DFT results

* ZnGeBr6, sheet: HSE06@PBE calculated band gap 2.62 eV
* GeO2 (germanium dioxide) (space group P6422): AM05 (remark: doubtful) directionally averaged hole effective mass (harmonic mean) 3.528 mₑ
* MgSiSb2 (space group R3m): MACE-MPA-0 (machine-learned potential) atomic volume 31.8 Å³/atom
* TiO2(B) (space group C2/m), -2% biaxial strain in the (001) plane: Buckingham (force field) atomic volume 11.6 Å³/atom; vs measured: unstrained TiO2 (P42/mnm): volume 10.41 Å³/atom (diffraction)
* Cu2TlInSe4 (space group I-4), -1.2% uniaxial strain along [001]: PBE strain energy E_s 0.413 meV per atom, stress along the uniaxial loading direction (positive for tension) -0.378 GPa
* SiGe3C4 (space group P-43m), +2% uniaxial strain along [001], other dimensions held: PBEsol (remark: without LO-TO splitting) ω_max(Γ) 760 1/cm
* WMo7N8 (space group Cm), at 9 GPa: PBE a-axis lattice constant 9.858 Å, lattice constant b 5.676 Å, lattice constant c 5.642 Å, density 10.18 g cm⁻³, average nearest-neighbor distance 2.140 Å, shortest W–neighbor distance in the first coordination shell 2.155 Å
* wurtzite indium antimonide (space group P63mc): PET-OMAD-S+D3(BJ) (machine-learned potential) formation energy from the elements 0.01 eV/atom; vs measured: InSb (F-43m): formation enthalpy -31 kJ/mol (298 K, thermochemical tables)
* MoWN2 (space group P-3m1): r2SCAN formation energy from the elements -0.37 eV/atom
* GeBiInTe4, 2D form, -1.2% uniaxial strain along a shortest lattice vector: PBE (remark: doubtful: the cells may differ in a second way, such as a distortion that only some of them made, so their differences needn't come from the stated change) ionization energy 5.18 eV
* Co2GaAl (space group P4/mmm), +3% uniaxial strain along [110]: PBEsol (remark: without LO-TO splitting) ω_max(Γ) 364 1/cm
* Zr2Fe (space group I4/mcm): PBEsol atomic volume 17.9 Å³/atom; vs measured: volume 19.01 Å³/atom (diffraction)